Calculated properties

BeGeN2 in P-42c, No. 112, temperature: 300; DFT-r2SCAN; lattice thermal conductivity in its best direction at 300 K by the Boltzmann equation in r2SCAN: 77.81 W/(m K); mean lattice thermal conductivity with one isotope of each element at 300 K by the Boltzmann equation in r2SCAN: 89.08 W/(m K); share of the heat-carrying phonons' scattering that is by four-phonon collisions at 300 K by the Boltzmann equation in r2SCAN: 1.1 %; free path beyond which half of the heat is carried at 300 K by the Boltzmann equation in r2SCAN: 233.7 nm; lattice thermal conductivity along a at 300 K by the Boltzmann equation in r2SCAN: 67.98 W/(m K); lattice thermal conductivity along b at 300 K by the Boltzmann equation in r2SCAN: 67.98 W/(m K)
Th-Tl compound ThTl3 in Pm-3m, No. 221; linear response in PBEsol, with spin-orbit coupling; electron-phonon coupling λ, with spin-orbit coupling: 0.56
chromium vanadium oxide (Cr3VO6) in R3, No. 146; r2SCAN+U+rVV10; largest atomic moment: 2.40 μB; magnetisation: 0.12 T; lead of parallel spins over the best other order: -34 meV per magnetic atom
barium niobium fluoride (BaNbF7) in P21/m, No. 11; DFT-HSE06; calculated least direct gap: 7.02 eV
BaGa4O7 in C2/c; DFT-r2SCAN; lattice thermal conductivity along a at 300 K by the Boltzmann equation in r2SCAN: 3.99 W/(m K); lattice thermal conductivity along b at 300 K by the Boltzmann equation in r2SCAN: 3.70 W/(m K); lattice thermal conductivity along c at 300 K by the Boltzmann equation in r2SCAN: 6.09 W/(m K); free path beyond which half of the heat is carried at 300 K by the Boltzmann equation in r2SCAN: 54.9 nm; mean lattice thermal conductivity with one isotope of each element at 300 K by the Boltzmann equation in r2SCAN: 4.64 W/(m K); share of the heat-carrying phonons' scattering that is by four-phonon collisions at 300 K by the Boltzmann equation in r2SCAN: 12.3 %
rhodium niobium oxide (RhNbO4) in I41md, No. 109; DFT-r2SCAN; calculated least direct gap: 1.22 eV
Mn2Fe3Co3 in Pmmm; DFT-r2SCAN; largest atomic moment: 3.26 μB; magnetisation: 2.45 T; size of the spin polarisation at Fermi level: 35 %; lead of parallel spins over the best other order: 78 meV per magnetic atom
ZnB2O4 in I-4, No. 82, temperature: 300, mass of: Zn, mass: 10.8; Boltzmann equation in r2SCAN, with Zn's mass set to 10.8; mean lattice thermal conductivity at 300 K by the Boltzmann equation in r2SCAN, with one element's mass changed: 56.25 W/(m K); lattice thermal conductivity in its best direction at 300 K by the Boltzmann equation in r2SCAN, with one element's mass changed: 56.44 W/(m K); lattice thermal conductivity in its worst direction at 300 K by the Boltzmann equation in r2SCAN, with one element's mass changed: 55.86 W/(m K); ratio of the best direction's lattice thermal conductivity to the worst's at 300 K by the Boltzmann equation in r2SCAN, with one element's mass changed: 1.01; mean lattice thermal conductivity with one isotope of each element at 300 K by the Boltzmann equation in r2SCAN, with one element's mass changed: 57.30 W/(m K); mean width of the phonons, as a share of their frequency, at 300 K by the Boltzmann equation in r2SCAN, with one element's mass changed: 0.58 %
yttrium bismuth telluride (Y2BiTe) in R-3m, No. 166; DFT-r2SCAN; density: 7.00 g/cm³; energy above competing phases: 7 meV/atom; cohesive energy: 4.55 eV/atom; states at Fermi level: 0.41 per eV per atom
ordered AgGeSbSe2.5S0.5(010) slab in Pc, No. 7; DFT-r2SCAN; ionization energy: 5.36 eV
rhodium vanadium oxide (RhVO4) in Pnc2, No. 30; r2SCAN+U; bulk modulus: 218 GPa
Hg(IO3)2 in P21/c, No. 14; r2SCAN+rVV10; volume: 15.2 Å³ per atom; vs experiment: Hg(IO3)2 (P21): volume = 15.78 Å³/atom (diffraction)
lithium titanium sulfide (Li4Ti3S8) in R-3m, No. 166; DFT-r2SCAN; volume: 17.1 Å³ per atom
ZnSc2S4 in Fd-3m; DFT-r2SCAN; calculated least direct gap: 0.93 eV; vs experiment: band gap = 2.1 eV (spinel)
Mg2GeS4 in Imma; G₀W₀@r2SCAN (with r2SCAN's spin-orbit coupling added); calculated least direct gap by G0W0 with spin-orbit coupling: 1.69 eV; calculated excess of the least direct gap over the band gap by G0W0 with spin-orbit coupling: 0.03 eV
ordered Mg0.25Hg0.25Cd0.5Se in I-42m, No. 121; Boltzmann equation in r2SCAN+rVV10; share of the lattice thermal conductivity that is tunnelling between modes at 300 K by the Boltzmann equation in r2SCAN: 7.70 %; ratio of the best direction's lattice thermal conductivity to the worst's at 300 K by the Boltzmann equation in r2SCAN: 1.05; lattice thermal conductivity in its worst direction at 300 K by the Boltzmann equation in r2SCAN: 1.32 W/(m K); mean width of the phonons, as a share of their frequency, at 300 K by the Boltzmann equation in r2SCAN: 3.64 %; mean lattice thermal conductivity at 300 K by the Boltzmann equation in r2SCAN: 1.36 W/(m K)
AgAsS in Pnma, No. 62; DFT-r2SCAN; volume: 23.4 Å³ per atom
thulium hydride (TmH2) in Fm-3m, No. 225; DFT-PBEsol; formation energy: -0.78 eV per atom; vs experiment: formation enthalpy = -224 kJ/mol
indium tungsten oxide (In2W3O12) in Pm, No. 6; DFT-r2SCAN (remark: without LO-TO splitting); highest zone-center phonon: 1045 cm⁻¹
Zn2P2O7 in P-1; r2SCAN, harmonic; lowest optical phonon at Γ (negative if imaginary) by r2SCAN: 82 cm⁻¹; highest phonon at Γ without the LO shift by r2SCAN: 1137 cm⁻¹; lowest phonon among the waves that double the cell (negative if imaginary) by r2SCAN: -33 cm⁻¹; most imaginary phonon (negative, or 0 if there is none) by r2SCAN: -33 cm⁻¹; top of the phonon spectrum by r2SCAN: 1241 cm⁻¹
Y3Te2I in P-3m1, No. 164; r2SCAN+rVV10; magnetic moment: 0.00 μB per atom
ordered In0.5Al0.5TeI in Pc, No. 7; r2SCAN+rVV10 with independent particles and HSE06's gap; spread of the onset of absorption between polarisations: 0.62 eV; electronic permittivity by independent particles: 5.93; limiting solar efficiency of a film 500 nm thick: 15.3 %; absorption coefficient at 589 nm: 0.00 per μm
magnesium aluminum carbide (Mg2AlC) in R-3m, No. 166; DFT-r2SCAN; density: 2.25 g/cm³; energy above competing phases: 68 meV/atom; cohesive energy: 3.71 eV/atom; states at Fermi level: 0.16 per eV per atom
CuTeBrCl4 in C2, No. 5; r2SCAN+U+rVV10; bulk modulus: 19 GPa